Calculated properties

At the PET-MAD-S 1.6 (machine-learned potential) level, La2InTe [Cmcm] shows a modulus of rigidity (Hill average) of 26.06 GPa, an E_VRH of 68.48 GPa, a Poisson's ratio νH in the Hill approximation of 0.314, a polycrystalline longitudinal sound velocity of 3.828 km s⁻¹, a speed of sound (shear waves, polycrystal) of 1.994 km s⁻¹ and a Debye temperature (elastic) of 207.2 K.
According to PBEsol, Tl2PbBr2I2 [C2/m] has a static dielectric constant κ of 19.5.
At the PET-OMat-S (machine-learned potential) level, Pb5S4Te [R-3m] shows an atomic volume of 28.6 A^3/atom.
According to AM05, ScAuGe [F-43m] has an E_form of -0.73 eV/atom.
According to LDA, RhCu2Al3 [P4/mmm] has an atomic volume of 12.7 A^3/atom.
At the HSE06 level, BaCaPF [P4/nmm] shows a computed Eg of 2.34 eV.
Experimentally, KNbO3 (P4mm) has a volume of 12.98 Å³/atom (diffraction). At the PBEsol level, KNbO3 [P4mm] shows an atomic volume of 12.8 A^3/atom.
According to PET-OMat-S (machine-learned potential), CoInSi [P21/m] ((010) plane strained biaxially by +3%) has a minimum optical phonon frequency ω_min at the Γ point (imaginary modes negative) of 93.05 1/cm.
At the PBEsol level, In2BiSbS6 [Pmn21] (+1.5% biaxial strain in the (100) plane) shows a minimum optical phonon frequency ω_min at the Γ point (imaginary modes negative) of 20.43 1/cm.
According to r²SCAN, Al3N2P [Imm2] ((001) plane strained biaxially by -0.8%) has a computed Eg of 0.00 eV.
According to PET-OMat-S (machine-learned potential), SrHOI [P63mc] (at p = 1.5 GPa) has an atomic volume of 22.2 A^3/atom.
At the vdW-DF-cx level, Sc2N [R-3m] shows an atomic volume of 15.7 A^3/atom.